First-principles data

LiHg (Pm-3m, No. 221), lattice fixed to that of LiPb by GGA-PBE (remark: without LO-TO splitting) → highest zone-center phonon frequency 157 cm-1
rock-salt NaCl (Fm-3m, No. 225), (001) in-plane biaxial strain of -1.5% by optB88-vdW (remark: without LO-TO splitting) → highest zone-center phonon frequency 199 cm-1; vs measured: NaCl (Fm-3m): highest zone-centre phonon = 164 cm⁻¹ (film, far-infrared transmission)
rock-salt titanium mononitride, uniaxially strained by +2.4% along [111], zero transverse strain by GFN1-xTB (tight binding) (remark: without LO-TO splitting) → highest zone-center phonon frequency 265 cm-1
half-Heusler MgAgAs by GGA-PBEsol (remark: without LO-TO splitting) → highest zone-center phonon frequency 206 cm-1
rock-salt lead(II) selenide by GGA-PBE (remark: without LO-TO splitting) → highest zone-center phonon frequency 31 cm-1; vs measured: zone-centre TO phonon = 44 cm⁻¹ (300 K)
ordered Ga0.5Al0.5N (P-4m2, No. 115) by GGA-PBEsol (remark: without LO-TO splitting) → highest zone-center phonon frequency 767 cm-1
cubic double perovskite barium zinc tungstate, P = 8 GPa by GGA-PBEsol (remark: without LO-TO splitting) → highest zone-center phonon frequency 855 cm-1; vs measured: Ba2ZnWO6 (Fm-3m) at ambient pressure: highest zone-centre phonon = 822 cm⁻¹ (powder, Raman)
δ-TiH2 (Fm-3m), at 4 GPa by PET-OMAD-S (machine-learned potential) (remark: without LO-TO splitting) → highest zone-center phonon frequency 1362 cm-1
α-diplatinum silicide, +3% biaxial strain parallel to (001), zero out-of-plane strain by revPBE (remark: without LO-TO splitting) → highest zone-center phonon frequency 268 cm-1
AgAl6 (R-3, No. 148) by EAM (force field) (remark: without LO-TO splitting) → highest zone-center phonon frequency 270 cm-1
InB2P2As (P3m1) by GGA-PBEsol (remark: without LO-TO splitting) → highest zone-center phonon frequency 707 cm-1
B2 ScAg, uniaxially strained by +1% along [001] by r²SCAN (remark: without LO-TO splitting) → highest zone-center phonon frequency 164 cm-1
Mg3Sn2S2 (R-3m, No. 166) by r²SCAN (remark: without LO-TO splitting) → highest zone-center phonon frequency 378 cm-1
AlB2-type LuB2 (P6/mmm) by PET-OMAD-S (machine-learned potential) (remark: without LO-TO splitting) → highest zone-center phonon frequency 713 cm-1
K2NaRhF6 (Fm-3m, No. 225) by GGA-PBEsol (remark: without LO-TO splitting) → highest zone-center phonon frequency 565 cm-1
InBP2 (R3m, No. 160) by GGA-PBEsol (remark: without LO-TO splitting) → highest zone-center phonon frequency 719 cm-1